We ran r2SCAN on Mn₃WO₆ (manganese tungsten oxide) (R3, #146) and found that its energy of formation is -2.13 eV per atom.
Measurements on SrTiO3 (Pm-3m) find a density of 5.12 g/cm³ (293 K). We ran PBE on cubic SrTiO3 (Pm-3m) (no spin) and found that its density is 4.99 g/cm³ and its cohesive energy is 6.39 eV/atom.
When Nb2Mn4Si5 (Ibam) is calculated with r2SCAN, the energy of formation is -0.51 eV per atom.
We ran r²SCAN+rVV10 on K₂NaScBr₆ (potassium sodium scandium bromide) (Fm3̄m, #225) and found that its volume is 31.8 Å³ per atom.
We ran r2SCAN on CsCo₂O₄ (cesium cobalt oxide) (I4̄, #82) and found that its largest atomic moment is 2.74 μB, its magnetisation is 0.09 T and its lead of parallel spins over the best other order is -486 meV per magnetic atom.
We ran r2SCAN on RuOF₂ (C222₁, #20) and found that its volume is 11.5 Å³ per atom.
When NaNiSn (Pnma) is calculated with r2SCAN, the calculated band gap is 0.00 eV.
When Cs₂FeAuF₆ (cesium iron gold fluoride) (Fm3̄m, #225) is calculated with r2SCAN, the density is 5.97 g/cm³, the energy above competing phases is 125 meV/atom and the cohesive energy is 3.86 eV/atom.
Experimentally, Li2CuO2 (Immm) has a volume of 9.85 Å³/atom (diffraction). We ran r2SCAN on Li2CuO2 (P-1) and found that its volume is 9.3 Å³ per atom.
We ran HSE06 on Ba₃CdHf₄O₁₂ (barium cadmium hafnium oxide) (Amm2, #38) and found that its calculated band gap is 4.56 eV.
When Zn₅(ClO₄)(NO₃)₉ (P1, #1) is calculated with r²SCAN+rVV10, the energy of formation is -0.57 eV per atom.
When TeO₃ (tellurium trioxide) (P4₁, #76) is calculated with PBE, the net moment is 0.00 μB per atom.
When TiSi2-type titanium digermanide is calculated with PBE, the shear modulus is 83 GPa and the Young's modulus is 199 GPa.
When FrRaCrF₅ (francium radium chromium fluoride) (Pmmm, #47) is calculated with r²SCAN+U+rVV10, the calculated band gap is 0.24 eV.
When Sc₂Si₂B (Cmcm, #63) is calculated with r2SCAN, the calculated band gap is 0.00 eV.
In experiments on TlMnCl3 (phase not stated), the density is 4.76 g/cm³ (immersion in toluene). We ran HSE06 on cubic perovskite thallium manganese chloride and found that its calculated least direct gap is 5.20 eV and its density is 4.71 g/cm³.
When GdBe2Si2 (I4/mmm) is calculated with r2SCAN, the volume is 14.9 Å³ per atom.
When Na₂ZnO₂ (sodium zinc oxide) (Ibam, #72) (compare: structure) is calculated with LDA against the same structure, the energy in LDA above the lower structure in its try's report is 32 meV per atom.
We ran r²SCAN+D4 on Si3(NH3)NH4Br7 (P1) and found that its energy of formation is -0.58 eV per atom.
When Ti4PdCd (P4/mmm) is calculated with r2SCAN, the calculated band gap is 0.00 eV.
In the lab, As2Se3 (P21/c) shows a volume of 25.93 Å³/atom (diffraction). We ran r²SCAN+rVV10 on As₂Se₃ (arsenic(III) selenide) (P3̄m1, #164) and found that its volume is 23.4 Å³ per atom.
We ran r2SCAN on Li₂V₅O₇ (lithium vanadium oxide) (P1̄, #2) and found that its volume is 9.1 Å³ per atom.
Experimentally, Sr2CrO4 (I4/mmm) has a band gap of 0.3 eV (film, in-plane optical conductivity). When K2NiF4-type Sr₂CrO₄ (double counting: following, kelvin: 600) is calculated with PBEsol+DMFT at 600 K, paramagnetic, the gap of the paramagnet by DMFT is 0.0 eV, the mass enhancement by DMFT is 3.9, the electronic heat capacity coefficient γ by DMFT, per formula unit is 94.3 mJ/(mol K²), the paramagnet's largest lasting local moment along one axis by DMFT is 1.9 μB and the largest instantaneous local moment along one axis by DMFT is 2.30 μB.
When LiHoSe2 (R-3m) is calculated with HSE06 (remark: 4f levels left out), the calculated band gap is 2.39 eV.
We ran r2SCAN on AgMnO₄ (silver permanganate) (Cmcm, #63) and found that its net moment is 0.00 μB per atom.
When LaThS₂ (lanthanum thorium sulfide) (R3̄m, #166) is calculated with r2SCAN, the volume is 24.4 Å³ per atom.
When intermetallic Hf₄Cu₂Al (Cmmm, #65) is calculated with r2SCAN, the density is 11.59 g/cm³, the cohesive energy is 5.45 eV/atom and the states at Fermi level is 0.90 per eV per atom.
When intermetallic NbNiSn (F4̄3m, #216) is calculated with r2SCAN, the net moment is 0.00 μB per atom.
When Ag₂HgSnSe₄ (silver mercury tin selenide) (Pc, #7) is calculated with r²SCAN+rVV10, the net moment is 0.00 μB per atom.
We ran r²SCAN+rVV10 on Rb₂LiLaCl₆ (rubidium lithium lanthanum chloride) (P2₁/c, #14) and found that its energy of formation is -2.48 eV per atom.
When Au₂BiI (gold bismuth iodide) (P3m1, #156) is calculated with r2SCAN, the volume is 31.3 Å³ per atom.
We ran r2SCAN on Sc₄CoC₂O (Pmma, #51) and found that its volume is 14.0 Å³ per atom.